First-principles data

1. zincblende BeTe: diffusion Monte Carlo on cohesion (with LDA's fixed nodes) DMC cohesive energy 3.41 eV atom⁻¹ [measured: cohesive energy = 661 kJ/mol, or 3.43 eV per atom (heats of formation)]
2. NaCaBi (Pnma): HSE06 calculated electronic band gap 0.82 eV
3. Zn₂BeMoN₄ (I-4): HSE06 calculated minimum direct band gap 3.31 eV
4. BaSm₂O₄ (Cmcm): r2SCAN (remark: 4f moments left out) net magnetization 0.00 Bohr magnetons per atom
5. ErMo2O7 (I4/mmm): r2SCAN volume 12.1 Å³ per atom
6. SrSiO3 (P212121): r2SCAN net magnetization 0.00 Bohr magnetons per atom
7. La3Ni2O7 (I4/mmm): r2SCAN+U ΔHf -2.80 eV atom⁻¹
8. NaBiSe2 (R-3m): PBE ΔHf -0.74 eV atom⁻¹
9. BiMoI₄Br₂ (C2): HSE06 calculated minimum direct band gap 3.01 eV
10. KCuBr₄ (P2₁/c): HSE06 calculated electronic band gap 1.36 eV
11. Li₂AlCrO₄ (P2/c): r2SCAN+U ΔHf -2.72 eV atom⁻¹
12. YBi₂O₄Cl (P4/mmm): HSE06+D3 net magnetization 0.00 Bohr magnetons per atom
13. Na2WTcO6 (P-1): r2SCAN+U volume 11.3 Å³ per atom
14. Ca₂Cu₂In (Immm): r2SCAN volume 22.3 Å³ per atom
15. CoPO₄ (C222₁): r2SCAN+U maximum local moment m_max 2.90 μB, volume magnetization μ0M 0.00 T, energy gain of the FM state over the most stable alternative spin configuration -20 meV per magnetic atom [measured: CoPO4 (Pnma): ordered moment = 3.1 μB (for Co, neutron powder diffraction)]
16. LaMgPt₂Si (P4/nmm): PBE ΔHf -0.99 eV atom⁻¹
17. ordered In₀.₇₅Al₀.₂₅As₀.₅P₀.₅ (Pmc2₁): r2SCAN+rVV10 ΔHf -0.42 eV atom⁻¹
18. Rb4Cu4Br8Cl3 (P4/mmm): r2SCAN+rVV10 ΔHf -1.19 eV atom⁻¹
19. RbPdCrF₆ (F-43m): r2SCAN crystal density 4.34 g/cm^3, energy relative to the most stable decomposition products 38 meV per atom, cohesion energy 4.04 eV atom⁻¹
20. BaPdGe₂As (I4mm): r2SCAN calculated electronic band gap 0.00 eV
21. CsCaBi (P6₃/mmc): HSEsol ΔHf -0.64 eV atom⁻¹
22. CF₂ (Pnma): HSE06 calculated electronic band gap 6.92 eV
23. Ta₂BeB₆ (P6/mmm): PBE net magnetization 0.00 Bohr magnetons per atom
24. MgPH2Cl (Pmm2): r2SCAN net magnetization 0.00 Bohr magnetons per atom
25. Ti₂WN₃ (P-62m): r2SCAN volume 9.8 Å³ per atom
26. rhombohedral LaGaO₃: HSE06 ΔHf -2.79 eV atom⁻¹
27. CoPtO₃ (Fddd): r2SCAN+U net magnetization 0.00 Bohr magnetons per atom
28. Th₂Co₁₅Cu₂ (R-3m): r2SCAN maximum local moment m_max 1.83 μB, volume magnetization μ0M 1.11 T, absolute DOS spin polarization at EF 64 %, energy gain of the FM state over the most stable alternative spin configuration 165 meV per magnetic atom
29. KRa₂Nb₃O₁₀ (P1): HSE06 ΔHf -2.80 eV atom⁻¹
30. ScW8N (P4/nmm): r2SCAN net magnetization 0.00 Bohr magnetons per atom
31. Cu2PtSe6 (Pnnm): HSE06 calculated minimum direct band gap 0.35 eV
32. Bi2BrCl5 (Cm): PBE ΔHf -0.96 eV atom⁻¹